DFT results

| formula | symmetry | experiment | theory | remark | result |
|---|---|---|---|---|---|
| FeLi3MoO5 | P1, triclinic | - | r²SCAN | the magnetic order is undecided | maximum local moment m_max 3.85 Bohr magnetons; energy of the lowest non-ferromagnetic order relative to the ferromagnetic state -28 meV per magnetic atom |
| KCo2In9 | P6/mmm | - | r²SCAN | - | heat of formation -0.11 eV atom⁻¹ |
| LiYPd | P-62m | - | r²SCAN | - | atomic volume 20.1 Å^3/atom |
| tetragonal lithium metaborate | - | LiBO2 (P21/c): optical gap = 7.56 eV (vacuum-UV transmission cutoff) | HSE | - | calculated energy band gap 9.20 eV |
| N2Sr4Te | P2/m, monoclinic | - | HSE | - | calculated energy band gap 0.66 eV |
| Cs2AsF5 | I4mm | - | r²SCAN | - | atomic volume 22.7 Å^3/atom |
| ISiY2 | R-3m, rhombohedral | - | r²SCAN | - | total magnetic moment per atom 0.00 Bohr magnetons per atom |
| CaInTl2 | P4/mmm, tetragonal | - | GGA-PBEsol | - | total magnetic moment per atom 0.00 Bohr magnetons per atom |
| CuZr2 | I4/mcm, tetragonal | - | r²SCAN | - | frequency of the lowest-lying optic mode at the zone centre -30 1/cm; highest zone-centre vibrational wavenumber excluding the longitudinal-optical (LO) shift 240 1/cm |
| ZnC2PH6Cl | P21/c, monoclinic | - | r2SCAN+rVV10 | - | atomic volume 11.8 Å^3/atom |
| Zr2V2O9 | Cmce | - | r²SCAN | - | mass per unit volume 3.73 g/cm³; cohesive energy 6.64 eV atom⁻¹ |
| α-lanthanum metaborate | - | - | r²SCAN | - | heat of formation -2.98 eV atom⁻¹ |
| HLiPd | P4/mmm, tetragonal | - | linear response in r2SCAN | - | electron-phonon coupling strength 0.25 |
| NiAs-type titanium monosulphide | - | - | phonons alone in PBEsol, at 300 K | - | electron mean free path λ (300 K) 5.3 nm |
| NdRh3B2 | P6/mmm | - | r2SCAN+rVV10 | - | transport spin polarisation Pt (negative for minority spin) 0.0 %; vF (rms) 5.28 10⁵ m/s; smallest unscreened plasma frequency for any polarisation direction 3.20 eV; ρ0λ 11.7 10⁻¹⁶ Ω m²; ρ × λ (best axis) 5.7 10⁻¹⁶ Ω m²; (ρλ)_max (worst axis) 24.5 10⁻¹⁶ Ω m² |
| Na4BaSb2 | R-3m | - | r2SCAN+rVV10 | - | total magnetic moment per atom 0.00 Bohr magnetons per atom |
| KAuMoO4 | C2/c | - | r2SCAN+rVV10 | without LO-TO splitting | highest phonon wavenumber at q = 0 (without LO–TO splitting) 953 1/cm |
| Ir5Zn2SiB2 | P4/mbm | - | a learned potential, quasi-harmonic to first order, on a structure that the potential relaxed and DFT didn't | - | thermal expansion coefficient along the c axis at 300 K from a machine-learned potential 8.4 ×10⁻⁶ K⁻¹ |
| Al2NiSiSr | I4mm, tetragonal | - | anisotropic Eliashberg theory in PBEsol | - | critical temperature within the anisotropic Migdal–Eliashberg formalism 0.0 K |
| BeK4Sb2 | R-3m, rhombohedral | - | HSE | - | calculated energy band gap 1.69 eV |
| CaNiSn | Pnma, orthorhombic | - | r²SCAN | - | transport spin polarisation Pt (negative for minority spin) 0.0 %; smallest unscreened plasma frequency for any polarisation direction 3.14 eV; highest Drude plasma frequency along any direction 4.17 eV; ρ0λ 17.4 10⁻¹⁶ Ω m²; ρ × λ (best axis) 14.3 10⁻¹⁶ Ω m²; (ρλ)_max (worst axis) 23.2 10⁻¹⁶ Ω m² |
| Hg2P2Se6 | P-1, triclinic | Hg2P2Se6 (C2/c): volume = 25.06 Å³/atom (diffraction) | r2SCAN+rVV10 | - | atomic volume 26.8 Å^3/atom |
| ordered CsBr0.5Cl2.5 | P21/c, monoclinic | - | HSE | - | atomic volume 41.0 Å^3/atom |
| BBe2CuS4 | Pmc21, orthorhombic | - | r²SCAN | - | mass per unit volume 3.21 g/cm³; E_compound − E_competing phases 3 meV/atom; cohesive energy 4.52 eV atom⁻¹ |